Zn2PbO4 (Fd-3m) by mBJ → calculated electronic band gap 0.70 eV
rhombohedral GeTiO₃ (R3̄) by rev-vdW-DF2 → average volume per atom 14.2 Å3/atom
tetragonal ordered Zr₀.₅Ti₀.₅O₂ (I4̄m2) by PBEsol+U → calculated direct band gap 2.878 eV; vs experiment: Zr0.5Ti0.5O2 (alloy, Pbcn): band gap 3.65 eV (diffuse reflectance at room temperature)
tetragonal SmMn₉Sn₄ (I4/mcm) by GGA-PBE → average volume per atom 16.6 Å3/atom
orthorhombic V₂TaMoO₈ (Cmmm), -0.75% uniaxial strain along [100] by GGA-PBE → average volume per atom 10.9 Å3/atom
trigonal AlB₃N₂As₂ (P3m1), at 1 GPa by GGA-PBE → calculated electronic band gap 0.00 eV
orthorhombic iron selenide (Cmme), at 2 GPa by r²SCAN → total magnetic moment per atom 0.00 μ_B/atom
monoclinic ordered Sc₀.₅In₀.₅N (C2/m), -1% biaxial strain in the (001) plane by PET-MAD-S 1.6 (machine-learned potential) → E(ε) − E(0) 2.907 meV/atom, ⟨σ∥⟩ (tension positive) -3.960 GPa
rhombohedral CoNiSi₄ (R3̄m), +1% biaxial strain in the (10-10) plane by GGA-PBEsol → lattice parameter c 18.67 Å, D_calc 4.975 g/cm³, mean distance to the closest neighbouring atom 2.298 Å, d_min(Co–first shell) 2.290 Å, distance from Co to its farthest first-shell neighbor 2.308 Å, strain perpendicular to the (101̄0) plane -0.843 %
trigonal hafnium ditelluride (P3̄m1) by DFT-LDA → average volume per atom 27.4 Å3/atom
orthorhombic FePI (Pmn2₁), -2% uniaxial strain along [010] by revPBE → frequency of the lowest Γ-point optical mode (negative values denote imaginary frequencies) 103.4 1/cm
orthorhombic MgCd₂STe₂ (Imm2), +3% biaxial strain in the (100) plane, other dimensions held by GGA-PBE → E(ε) − E(0) 13.77 meV/atom, ⟨σ∥⟩ (tension positive) 2.335 GPa